compound	space group	case	theory	remark	result	measured
tetragonal Fe2Pt9Au	P4/mmm, No. 123	Pd substitutional on Pt (site 3 of 4), 1 in 36	GGA-PBEsol	-	substitutional energy 0.09 eV	-
trigonal Ta3W2Mo4	P-3m1, No. 164	neutral W vacancy defect, 36-atom cell	r²SCAN	doubtful: the result may have an error that comes from the set-up or the analysis	mean radial displacement of the defect's first coordination shell (positive outward) -0.007 angstrom	-
cubic Nb3Cr3C	Fd-3m, No. 227	Sc substitutional on Nb, 1 in 12	GGA-PBEsol	-	electronic density of states near the Fermi level (within about 0.4 eV) 0.812 states/eV per atom	-
rhombohedral RhCoPt2 (11-20) surface	R-3m, No. 166	9.4 Å film	DFT-LDA	-	work function φ 4.95 eV	-
orthorhombic zirconium monogermanide (0 1 0) surface	Cmcm, No. 63	10.1 Å film	r²SCAN+SOC	-	electronic density of states near the Fermi level (within about 0.2 eV) 0.601 states/eV per atom	-
TaW2MoN4	P-6m2	(11-20) surface, 5.7 Å film	HSEsol+SOC	-	work function φ 4.08 eV	-
orthorhombic Zr3PtN (1 1 0) surface	Cmcm, No. 63	6.4 Å film	GGA-PBEsol	-	electronic density of states near the Fermi level (within about 0.2 eV) 0.684 states/eV per atom	-
TaW6Al	P4/mmm	-	vdW-DF2	-	electronic density of states near the Fermi level (within about 0.4 eV) 0.712 states/eV per atom	-
hexagonal PdAu3Cu2In3	P-62m, No. 189	neutral N in an interstitial position, 27-atom cell	r²SCAN	-	electronic density of states near the Fermi level (within about 0.4 eV) 0.307 states/eV per atom	-
GaSb	R-3m	-	r²SCAN+SOC	doubtful: it includes the strain energy of another functional's geometry	formation energy from the elements -0.15 eV/atom	GaSb (F-43m): formation enthalpy -41.9 kJ/mol, or -0.217 eV per atom
orthorhombic Co3Ni3Si4	Pmm2, No. 25	neutral Ni vacancy defect (next to 2 Co, 3 Ni and 6 Si), 30-atom cell	GAM	-	electronic density of states near the Fermi level (within about 0.4 eV) 0.718 states/eV per atom; spin polarization near the Fermi level -27.06 %; M_tot per cell 7.34 Bohr magnetons; maximum site-projected spin moment 1.275 Bohr magnetons	-
cubic Ru9Zn7Sb8	Fm-3m, No. 225	Ge substitutional on Sb (4-fold site), 1 in 8	PET-MAD-S 1.6 (machine-learned potential)	-	substitutional energy 0.24 eV	-
HfZr3Ni4Ge4	Pm	-	r²SCAN	-	electronic density of states near the Fermi level (within about 0.4 eV) 0.411 states/eV per atom; mixing energy relative to HfNiGe and ZrNiGe in the Pnma structure 0.460 meV atom⁻¹	-
WPd12	Im-3	(001) surface, 11.0 Å film	r²SCAN	-	nearest-neighbor distance averaged over all atoms 2.620 angstrom; film thickness t from the outermost nuclear positions 9.924 angstrom; shortest interatomic distance 2.551 angstrom	-
monoclinic ordered PtSe1.5Te0.5	P2/m, No. 10	Br substitutional on Te, 1 in 4	MS-PBEl	doubtful: it includes the strain energy of another functional's geometry	substitutional energy 1.00 eV	-
Ra2ZrSnO6	Fm-3m	neutral Ra-on-Zr antisite, 40-atom cell, from the pure elements	mBEEF	-	ΔE_f 11.22 eV	-
orthorhombic Rb2AgNbS4 (0 1 0) surface	Fddd, No. 70	6.8 Å film	GGA-PBEsol	-	E_vac − E_VBM 4.77 eV	-
cubic Sc2RhZn (1 1 0) surface	Fm-3m, No. 225	11.5 Å film	HSE	-	work function φ 3.70 eV	-
Cd4FeOTeSe3	P1	-	r²SCAN	-	mean Te–neighbor distance (4 nearest neighbors) 2.769 angstrom	-
monoclinic CuAgZnSiS4	Pc, No. 7	-	r²SCAN	-	calculated energy gap 1.76 eV	-
Hf2PdP2	P63/mmc	-	rev-vdW-DF2	-	electronic density of states near the Fermi level (within about 0.2 eV) 0.169 states/eV per atom	-
tetragonal Ag4Cu3 (1 0 0) surface	I4mm, No. 107	4.2 Å film	r²SCAN+SOC	-	calculated energy gap 0.00 eV	-
tetragonal Hf4NiSn	P4/mcc, No. 124	Ge substitutional on Sn, 1 in 4	rev-vdW-DF2	-	electronic density of states near the Fermi level (within about 0.4 eV) 1.048 states/eV per atom	-
rhombohedral TiMo7	R-3m, No. 166	neutral Mo vacancy defect (site 3 of 3), 32-atom cell, Ti-rich	WC	doubtful: it includes the strain energy of another functional's geometry	ΔE_f 3.92 eV	-